How well do first-principles methods describe C4H10I3NOPb (P212121)?

Volume. Calculations give 14.5 Å³/atom with r2SCAN+rVV10. Experiment gives 14.70 Å³/atom (100 K, diffraction).